Simulation summary

r2SCAN+rVV10 gives SiC3 in I-42d a total magnetic moment per atom of 0.00 Bohr magnetons per atom.
r2SCAN+U predicts that LiNiVO4 in Pnma has a shear modulus G of 54 GPa and a Young's modulus of 137 GPa.
HSE06 gives BiAs3O6 in P-1 a calculated smallest direct gap of 4.23 eV, a calculated energy gap including spin-orbit interaction of 3.69 eV, a D_calc of 4.76 g/cm3 and an energy above the convex hull of competing phases of 45 meV/atom.
PBEsol predicts that ScNi4Sn in F-43m has a compression modulus of 170 GPa.
a calculation of Ce³⁺'s light (PBEsol ΔSCF and a learned potential's force constants) gives SrSiN2 in P2_1/c a Ce³⁺ emission bandwidth at 300 K (each of the two bands) of 302 meV.
r2SCAN gives a (10-17)-oriented surface of Y2SnSb in R-3m a γ_surf of 0.87 J/m².
r2SCAN predicts that neutral Vac_O in K6Ir2O9 in Pmmn has a total magnetic moment change ΔM upon vacancy formation of 0.00 μB.
r2SCAN gives Ni4Si7P in P-43m a total magnetic moment per atom of 0.00 Bohr magnetons per atom.
r2SCAN+U predicts that a (0001)-oriented surface of CoAl3O6 in R-3c (spin-restricted) has a γ_surf of 2.02 J/m².
r2SCAN predicts that Ba2Sr3O(O2)4 in P1 has a total magnetic moment per atom of 0.00 Bohr magnetons per atom.
r2SCAN gives Zr6Pd16Si7 in R3m a shear modulus G of 52 GPa and a Young's modulus of 142 GPa.
band alignment in G0W0 (on r2SCAN's bands) gives a (11-20)-oriented surface of LiZnSnSbO6 in R3 (remark: a learned potential puts a cut that couldn't be used 0.78 J/m² lower) a quasiparticle ionisation energy (IE) from G_0W_0 of 9.40 eV and an E_vac − E_CBM (G0W0, most stable face) of 4.91 eV.